Computed values

GGA-PBE run on ZrGa2-type TiAl2, +2.4% uniaxial deformation along [100] finished: cell parameter a = 4.028 angstrom, cell length b = 12.11 angstrom, unit-cell edge length c = 3.978 angstrom, mass density = 3.486 g/cm3, mean nearest-neighbour (NN) spacing = 2.743 angstrom, minimum distance from Ti to its nearest neighbors = 2.740 angstrom; vs experiment: TiAl2 (Cmmm): a = 3.959, b = 12.094 Å (diffraction, on the paper's own axes); unstrained TiAl2 (I41/amd): density 3.512 g/cm³ (X-ray density)
rev-vdW-DF2 run on tetragonal SnZnO2 [P4mm] finished: cell parameter a = 3.882 angstrom, unit-cell edge length c = 4.583 angstrom, mass density = 5.195 g/cm3, mean nearest-neighbour (NN) spacing = 2.073 angstrom
GGA-PBE run on PtBi2 [P31m] finished: cell parameter a = 6.689 angstrom, unit-cell edge length c = 6.309 angstrom, mass density = 12.49 g/cm3, mean nearest-neighbour (NN) spacing = 2.817 angstrom, minimum distance from Bi to its nearest neighbors = 2.771 angstrom, longest Bi bond length in the first coordination shell = 2.870 angstrom; vs experiment: a = 6.571, c = 6.159 Å (trigonal layered, single crystal); PtBi2 (pyrite, Pa-3): density 13.526 g/cm³ (298 K)
PBE+D3(BJ) run on trigonal Ga8Te2Se3S3 [P3m1] finished: cell parameter a = 3.791 angstrom, unit-cell edge length c = 31.62 angstrom, mass density = 4.836 g/cm3, mean nearest-neighbour (NN) spacing = 2.455 angstrom
GGA-PBE run on monoclinic ordered GaP0.625As0.375 [Pm], (100) in-plane biaxial strain of +0.5% finished: cell parameter a = 6.813 angstrom, cell length b = 3.963 angstrom, unit-cell edge length c = 13.05 angstrom, mass density = 4.416 g/cm3, mean nearest-neighbour (NN) spacing = 2.405 angstrom, minimum distance from As to its nearest neighbors = 2.454 angstrom
r2SCAN+D3(BJ) run on AlB4N3As2 [Cm], at 3 GPa finished: cell parameter a = 7.951 angstrom, cell length b = 6.501 angstrom, unit-cell edge length c = 5.000 angstrom, mass density = 3.542 g/cm3, mean nearest-neighbour (NN) spacing = 1.583 angstrom, minimum distance from B to its nearest neighbors = 1.410 angstrom
GGA-PBE run on orthorhombic FePtPdNi [Pmmm], (001) in-plane biaxial strain of -3.6% finished: cell parameter a = 3.541 angstrom, cell length b = 3.705 angstrom, unit-cell edge length c = 4.022 angstrom, mass density = 13.09 g/cm3, mean nearest-neighbour (NN) spacing = 2.562 angstrom, minimum distance from Pd to its nearest neighbors = 2.562 angstrom
DFT-LDA run on monoclinic Fe2GaAs [P21], (001) in-plane biaxial strain of +1% finished: cell parameter a = 4.587 angstrom, cell length b = 4.585 angstrom, unit-cell edge length c = 4.543 angstrom, mass density = 8.917 g/cm3, mean nearest-neighbour (NN) spacing = 2.311 angstrom, minimum distance from Ga to its nearest neighbors = 2.377 angstrom
GGA-PBEsol run on orthorhombic MnPtTe2 [Imm2], (001) in-plane biaxial strain of +3.6% finished: cell parameter a = 4.258 angstrom, cell length b = 11.36 angstrom, unit-cell edge length c = 7.201 angstrom, mass density = 9.636 g/cm3, mean nearest-neighbour (NN) spacing = 2.771 angstrom, minimum distance from Mn to its nearest neighbors = 2.766 angstrom
GGA-PBEsol run on orthorhombic MgZn2O3 [Imm2], (001) in-plane biaxial strain of -0.8% finished: cell parameter a = 3.210 angstrom, cell length b = 9.592 angstrom, unit-cell edge length c = 4.584 angstrom, mass density = 4.778 g/cm3, mean nearest-neighbour (NN) spacing = 1.965 angstrom, minimum distance from Mg to its nearest neighbors = 1.958 angstrom
GGA-PBEsol run on rhombohedral In2GaAlO6 [R3] finished: cell parameter a = 5.177 angstrom, unit-cell edge length c = 14.05 angstrom, mass density = 6.451 g/cm3, mean nearest-neighbour (NN) spacing = 1.964 angstrom, minimum distance from Ga to its nearest neighbors = 1.954 angstrom, longest Ga bond length in the first coordination shell = 2.071 angstrom
GGA-PBE run on tetragonal Ag2InGaS4 [I-4], at 4 GPa finished: cell parameter a = 5.742 angstrom, unit-cell edge length c = 10.81 angstrom, mass density = 4.923 g/cm3, mean nearest-neighbour (NN) spacing = 2.362 angstrom, minimum distance from In to its nearest neighbors = 2.468 angstrom, longest In bond length in the first coordination shell = 2.468 angstrom
GGA-PBEsol run on CoNi3Si4 [R3] finished: cell parameter a = 6.292 angstrom, unit-cell edge length c = 7.650 angstrom, mass density = 6.598 g/cm3, mean nearest-neighbour (NN) spacing = 2.330 angstrom, minimum distance from Ni to its nearest neighbors = 2.340 angstrom, longest Ni bond length in the first coordination shell = 2.749 angstrom
GGA-PBE run on monoclinic ordered Zr0.8Ti0.2N [C2/m] finished: cell parameter a = 10.64 angstrom, cell length b = 3.204 angstrom, unit-cell edge length c = 7.856 angstrom, mass density = 6.874 g/cm3, mean nearest-neighbour (NN) spacing = 2.234 angstrom, conventional unit-cell parameter β = 119.5 deg
GGA-PBEsol run on monoclinic Li4SiGeO6 [Cm], +1.2% uniaxial deformation along [001] finished: cell parameter a = 5.407 angstrom, cell length b = 9.477 angstrom, unit-cell edge length c = 4.816 angstrom, mass density = 3.021 g/cm3, mean nearest-neighbour (NN) spacing = 1.757 angstrom, minimum distance from Si to its nearest neighbors = 1.609 angstrom
GGA-PBEsol run on TaNbC2 [P-6] finished: cell parameter a = 5.246 angstrom, unit-cell edge length c = 6.006 angstrom, mass density = 10.37 g/cm3, mean nearest-neighbour (NN) spacing = 2.155 angstrom, minimum distance from Nb to its nearest neighbors = 2.177 angstrom, longest Nb bond length in the first coordination shell = 2.198 angstrom
GGA-PBEsol run on LiAgB2C2 [Imm2] finished: cell parameter a = 2.772 angstrom, cell length b = 15.97 angstrom, unit-cell edge length c = 4.813 angstrom, mass density = 5.002 g/cm3, mean nearest-neighbour (NN) spacing = 1.893 angstrom
GGA-PBEsol run on orthorhombic TiCo2NiSi2 [Pmc21], +1.5% uniaxial deformation along [100] finished: cell parameter a = 3.569 angstrom, cell length b = 7.507 angstrom, unit-cell edge length c = 5.133 angstrom, mass density = 6.777 g/cm3, mean nearest-neighbour (NN) spacing = 2.346 angstrom, minimum distance from Ti to its nearest neighbors = 2.489 angstrom
rev-vdW-DF2 run on hexagonal boron nitride [P-6m2], (0001) in-plane biaxial strain of -1.6% finished: cell parameter a = 2.470 angstrom, unit-cell edge length c = 6.471 angstrom, mass density = 2.410 g/cm3, mean nearest-neighbour (NN) spacing = 1.426 angstrom, minimum distance from N to its nearest neighbors = 1.426 angstrom, longest N bond length in the first coordination shell = 1.426 angstrom; vs experiment: unstrained BN (phase not stated): density 2.27 g/cm³ (theoretical full density, non-cubic form); unstrained BN (α, hexagonal, P-6m2): a = 2.504, c = 6.661 Å
GGA-PBE run on C, sheet finished: cell parameter a = 2.466 angstrom, mean nearest-neighbour (NN) spacing = 1.424 angstrom, thickness d from the bottommost to the topmost atom = 0.000 angstrom
GGA-PBEsol run on monoclinic Pd3NiGe2Si2 [Pm], (001) in-plane biaxial strain of +1% finished: cell parameter a = 5.608 angstrom, cell length b = 3.499 angstrom, unit-cell edge length c = 5.987 angstrom, mass density = 8.189 g/cm3, mean nearest-neighbour (NN) spacing = 2.405 angstrom, minimum distance from Pd to its nearest neighbors = 2.355 angstrom
GGA-PBEsol run on monoclinic aluminium tantalate [C2/c], (001) in-plane biaxial strain of +0.75% finished: cell parameter a = 6.376 angstrom, cell length b = 10.08 angstrom, unit-cell edge length c = 4.719 angstrom, mass density = 7.918 g/cm3, mean nearest-neighbour (NN) spacing = 1.852 angstrom, minimum distance from Al to its nearest neighbors = 1.820 angstrom; vs experiment: unstrained AlTaO4 (alumotantite, Pbcn): density 7.47 g/cm³
GGA-PBEsol run on HfZrO4 [Pc], -4.5% biaxial strain in the (001) plane finished: cell parameter a = 4.801 angstrom, cell length b = 4.995 angstrom, unit-cell edge length c = 5.219 angstrom, mass density = 8.856 g/cm3, mean nearest-neighbour (NN) spacing = 2.022 angstrom, minimum distance from Hf to its nearest neighbors = 1.984 angstrom
PBE+U run on orthorhombic perovskite samarium orthoferrite finished: cell parameter a = 5.670 angstrom, cell length b = 7.780 angstrom, unit-cell edge length c = 5.421 angstrom; vs experiment: a = 5.592, b = 7.706, c = 5.398 Å (diffraction, on the paper's own axes)